Calculated properties

HSE run on AgAlS2 (R-3m) finished: ΔE_f = -0.86 eV/atom
r²SCAN+SOC run on Hf6RuRh (I4/mmm) finished: computed bandgap energy = 0.00 eV
LDA run on As2TeSeBr2 (Cm) (remark: doubtful: it includes the strain energy of another functional's geometry) finished: ΔE_f = -0.26 eV/atom
r²SCAN run on ordered Mg0.5Hg0.5S (Cm) finished: hole effective mass (harmonic mean over directions) = 0.482 m0
LDA run on AlGa5N5As (P3m1) finished: DOS within ~0.4 eV of E_F = 0.102 states/eV per atom
r²SCAN+D3(BJ) run on h-W2N3, pressure: 3 GPa finished: cell parameter a = 2.880 Å, c = 15.05 Å, crystal density = 12.59 g/cm^3, average nearest-neighbor distance = 2.040 Å, minimum distance from W to its nearest neighbors = 1.998 Å, distance from W to its farthest first-shell neighbor = 2.209 Å; vs experimental value: W2N3 (P63/mmc) at ambient pressure: a = 2.89, c = 15.286 Å
MVS run on Mg2Sc2Ti (I4/mmm) finished: computed bandgap energy = 0.00 eV
r²SCAN run on Rb2MoOCl5 (I4mm) (remark: doubtful) finished: effective mass of electrons = 2.04 m0
r²SCAN run on K4Au4SnPb (C2) finished: cell parameter a = 11.20 Å, unit-cell parameter b = 6.722 Å, c = 8.168 Å, crystal density = 6.984 g/cm^3, average nearest-neighbor distance = 3.004 Å, β (conventional cell) = 100.8 °
LDA run on TaAs (Cmcm) finished: DOS within ~0.4 eV of E_F = 0.487 states/eV per atom
LDA run on Cs3Au2I (P4/mmm) finished: elastic Debye temperature θ_D = 125.7 K
LDA run on AgCd2GaO4 (Fmm2) finished: DOS within ~0.4 eV of E_F = 0.258 states/eV per atom
HSE run on KAlTe2 (Immm) finished: computed minimum direct band gap = 2.490 eV, ΔE (vs. C2/c phase) = 47.22 meV per atom
r²SCAN run on Fe4CoGa5 (P4/mmm) finished: computed bandgap energy = 0.00 eV
r²SCAN+D3(BJ) run on Sc2Bi2Sb2Te9 (Cm), pressure: 1 GPa finished: cell parameter a = 20.66 Å, unit-cell parameter b = 4.210 Å, c = 14.24 Å, crystal density = 6.602 g/cm^3, average nearest-neighbor distance = 2.931 Å, minimum distance from Sc to its nearest neighbors = 2.904 Å
GGA-PBEsol run on Ba2LaTaO6 (P21/c), +2.4% biaxial strain in the (010) plane finished: mean atomic volume = 16.3 Å^3/atom